DFT results

[DFT (PBEsol)] monoclinic V2MgO6 in C2/m, external pressure of 8 GPa: volumetric mass density = 4.015 g/cm^3, average nearest-neighbour interatomic distance = 1.740 Å, shortest V nearest-neighbour distance = 1.672 Å, longest V bond length in the first coordination shell = 2.098 Å, ΔV/V0 = -22.39 %
[DFT (PBEsol)] hexagonal BiBaHg in P-6m2: volumetric mass density = 8.627 g/cm^3, average nearest-neighbour interatomic distance = 3.206 Å, lattice parameter a = 5.070 Å, unit-cell edge length c = 4.729 Å, average distance from the Hg site to its 3 nearest neighbors = 2.927 Å
[DFT (PBEsol)] hexagonal Sb2SC in P6_3/mmc: volumetric mass density = 6.491 g/cm^3, average nearest-neighbour interatomic distance = 2.565 Å, lattice parameter a = 3.589 Å, unit-cell edge length c = 13.19 Å, average distance from the Sb site to its 3 nearest neighbors = 2.472 Å
[DFT (r2SCAN)] KAlZr2O6 in Amm2, started as Cm: volumetric mass density = 3.181 g/cm^3, average nearest-neighbour interatomic distance = 1.962 Å, lattice parameter a = 7.306 Å, b-axis lattice constant = 5.697 Å, unit-cell edge length c = 8.641 Å, minimum nearest-neighbour distance for Al = 1.807 Å
[DFT (PBE)] rhombohedral MgGaAlSe4 in R3m: volumetric mass density = 4.199 g/cm^3, average nearest-neighbour interatomic distance = 2.502 Å, lattice parameter a = 3.936 Å, unit-cell edge length c = 38.63 Å, mean radius of the first coordination shell around the selenium site = 2.646 Å
[DFT (PBE)] rhombohedral RuZrN2 in R-3m: volumetric mass density = 8.551 g/cm^3, average nearest-neighbour interatomic distance = 2.200 Å, lattice parameter a = 3.318 Å, unit-cell edge length c = 13.46 Å, average distance from the Ru site to its 6 nearest neighbors = 2.178 Å
[DFT (PBE)] tetragonal ordered SrHf0.5Ti0.5O3 in P4/mmm: volumetric mass density = 6.230 g/cm^3, average nearest-neighbour interatomic distance = 2.153 Å, lattice parameter a = 4.059 Å, unit-cell edge length c = 8.049 Å, average distance from the Ti site to its 6 nearest neighbors = 1.998 Å
[DFT (PBEsol)] fcc Cu: volumetric mass density = 9.302 g/cm^3, average nearest-neighbour interatomic distance = 2.522 Å, lattice parameter a = 3.567 Å, average distance from the Cu site to its 12 nearest neighbors = 2.522 Å; vs lab value: density = 8.92 g/cm³ (fcc, 298 K), a = 3.61 Å (fcc, 298 K)
[DFT (PBE)] rhombohedral PbHgSeTe in R3m: volumetric mass density = 6.501 g/cm^3, average nearest-neighbour interatomic distance = 2.842 Å, lattice parameter a = 4.737 Å, unit-cell edge length c = 24.23 Å, average distance from the Pb site to its 4 nearest neighbors = 3.036 Å
[DFT (PBEsol)] cubic TaFeBa2O6 in Fm-3m: volumetric mass density = 7.587 g/cm^3, average nearest-neighbour interatomic distance = 2.177 Å, lattice parameter a = 8.102 Å, average distance from the Fe site to its 6 nearest neighbors = 2.052 Å
[DFT (PBEsol)] MnPd2Al in I4/mmm (remark: not the ground state): volumetric mass density = 8.647 g/cm^3, average nearest-neighbour interatomic distance = 2.639 Å, lattice parameter a = 4.324 Å, unit-cell edge length c = 6.056 Å, average distance from the Pd site to its 8 nearest neighbors = 2.639 Å
[DFT (PBEsol)] Cu2ZnSnSe4 in I-42m: volumetric mass density = 5.729 g/cm^3, average nearest-neighbour interatomic distance = 2.420 Å, lattice parameter a = 5.666 Å, unit-cell edge length c = 11.32 Å, average distance from the Zn site to its 4 nearest neighbors = 2.461 Å; vs lab value: density = 5.67 g/cm³ (stannite, 298 K), a = 5.688, c = 11.338 Å (diffraction)
[DFT (LDA)] trigonal Ga5InAs3P3 in P3m1: volumetric mass density = 4.993 g/cm^3, average nearest-neighbour interatomic distance = 2.386 Å, lattice parameter a = 3.921 Å, unit-cell edge length c = 19.52 Å, average distance from the P site to its 4 nearest neighbors = 2.374 Å
[DFT (PBEsol)] cubic ordered In0.75Ga0.25P in P-43m, -2% (001) biaxial strain: volumetric mass density = 4.750 g/cm^3, average nearest-neighbour interatomic distance = 2.427 Å, shortest P nearest-neighbour distance = 2.371 Å, longest P bond length in the first coordination shell = 2.522 Å, out-of-plane strain ε⊥ for the (001) orientation = 2.091 %
[PBE+D3(BJ)] VReS3Se in P3m1: volumetric mass density = 6.598 g/cm^3, average nearest-neighbour interatomic distance = 2.385 Å, lattice parameter a = 3.206 Å, unit-cell edge length c = 11.66 Å, average distance from the V site to its 6 nearest neighbors = 2.405 Å
[DFT (PBEsol)] orthorhombic SnTeO5 in Amm2: volumetric mass density = 5.473 g/cm^3, average nearest-neighbour interatomic distance = 1.910 Å, lattice parameter a = 3.828 Å, b-axis lattice constant = 3.926 Å, unit-cell edge length c = 13.18 Å, average distance from the Te site to its 6 nearest neighbors = 1.939 Å
[DFT (PBEsol)] 3C-GeC, -2% (001) biaxial strain: volumetric mass density = 6.075 g/cm^3, average nearest-neighbour interatomic distance = 1.959 Å, shortest Ge nearest-neighbour distance = 1.959 Å, longest Ge bond length in the first coordination shell = 1.959 Å, out-of-plane strain ε⊥ for the (001) orientation = 1.378 %
[DFT (PBEsol)] Pb3Sb in Pm: volumetric mass density = 10.47 g/cm^3, average nearest-neighbour interatomic distance = 3.270 Å, lattice parameter a = 3.299 Å, b-axis lattice constant = 5.722 Å, unit-cell edge length c = 6.246 Å, conventional unit-cell parameter β = 90.61 degrees
[DFT (PBE)] C3Si in P63mc: volumetric mass density = 3.248 g/cm^3, average nearest-neighbour interatomic distance = 1.656 Å, lattice parameter a = 2.832 Å, unit-cell edge length c = 9.436 Å, average distance from the C site to its 4 nearest neighbors = 1.725 Å
[PBE+D3(BJ)] monoclinic InSbSe3 in C2/m: volumetric mass density = 6.153 g/cm^3, average nearest-neighbour interatomic distance = 2.766 Å, lattice parameter a = 18.69 Å, b-axis lattice constant = 3.985 Å, unit-cell edge length c = 6.917 Å, conventional unit-cell parameter β = 97.06 degrees; vs lab value: InSbSe3 (α, orthorhombic): density = 6.16 g/cm³
[DFT (PBE)] tetragonal GaCd4Ni5 in P4/m: volumetric mass density = 9.114 g/cm^3, average nearest-neighbour interatomic distance = 2.581 Å, lattice parameter a = 7.112 Å, unit-cell edge length c = 2.928 Å, average distance from the Cd site to its 14 nearest neighbors = 2.895 Å
[rev-vdW-DF2] rhombohedral GeSc2Se2Te2 in R3m: volumetric mass density = 5.036 g/cm^3, average nearest-neighbour interatomic distance = 2.723 Å, lattice parameter a = 3.966 Å, unit-cell edge length c = 41.81 Å, average distance from the Sc site to its 6 nearest neighbors = 2.824 Å
[DFT (PBEsol)] rhombohedral NbLiO3 in R3c, external pressure of 12 GPa: volumetric mass density = 5.086 g/cm^3, average nearest-neighbour interatomic distance = 1.885 Å, minimum nearest-neighbour distance for Nb = 1.873 Å; vs lab value: NbLiO3 (R3c) at ambient pressure: density = 4.64 g/cm³ (298 K)
[DFT (PBEsol)] trigonal In4Co3Au in P3m1: volumetric mass density = 9.849 g/cm^3, average nearest-neighbour interatomic distance = 2.582 Å, lattice parameter a = 3.160 Å, unit-cell edge length c = 16.24 Å, average distance from the Co site to its 6 nearest neighbors = 2.524 Å
[DFT (r2SCAN)] delta′-NbN in P6_3/mmc: volumetric mass density = 8.217 g/cm^3, average nearest-neighbour interatomic distance = 2.232 Å, lattice parameter a = 2.922 Å, unit-cell edge length c = 5.842 Å, minimum nearest-neighbour distance for Nb = 2.232 Å; vs lab value: a = 2.968, c = 5.549 Å (δ', anti-NiAs type, 298 K); NbN (cubic, Fm-3m): density = 8.47 g/cm³ (298 K)
[DFT (PBEsol)] rhombohedral Zr2NC in R-3m: volumetric mass density = 7.051 g/cm^3, average nearest-neighbour interatomic distance = 2.304 Å, lattice parameter a = 3.261 Å, unit-cell edge length c = 15.99 Å, average distance from the C site to its 6 nearest neighbors = 2.301 Å
[DFT (PBEsol)] monoclinic SbB3N2P2 in Pm, external pressure of 20 GPa: volumetric mass density = 5.257 g/cm^3, average nearest-neighbour interatomic distance = 1.733 Å, mean radius of the first coordination shell around the boron site = 1.560 Å
[DFT (LDA)] rhombohedral Pb2Si3C3Sn2 in R3m: volumetric mass density = 7.244 g/cm^3, average nearest-neighbour interatomic distance = 2.251 Å, lattice parameter a = 3.205 Å, unit-cell edge length c = 59.70 Å, mean radius of the first coordination shell around the lead site = 3.093 Å
[PBE+D3(BJ)] Hf2SnSe6 in P-3m1: volumetric mass density = 7.060 g/cm^3, average nearest-neighbour interatomic distance = 2.687 Å, lattice parameter a = 3.756 Å, unit-cell edge length c = 18.28 Å, average distance from the Sn site to its 6 nearest neighbors = 2.706 Å
[DFT (LDA)] rhombohedral GeCdZn4O6 in R3: volumetric mass density = 6.128 g/cm^3, average nearest-neighbour interatomic distance = 1.936 Å, lattice parameter a = 5.559 Å, unit-cell edge length c = 16.48 Å, average distance from the Ge site to its 4 nearest neighbors = 2.127 Å
[DFT (PBEsol)] AlIn3PSb3 in R3m: volumetric mass density = 5.204 g/cm^3, average nearest-neighbour interatomic distance = 2.587 Å, lattice parameter a = 8.863 Å, unit-cell edge length c = 10.80 Å, average distance from the P site to its 4 nearest neighbors = 2.563 Å
[DFT (PBE)] trigonal AlGaBP3 in P3m1: volumetric mass density = 3.128 g/cm^3, average nearest-neighbour interatomic distance = 2.182 Å, lattice parameter a = 3.652 Å, unit-cell edge length c = 18.42 Å, mean radius of the first coordination shell around the phosphorus site = 2.248 Å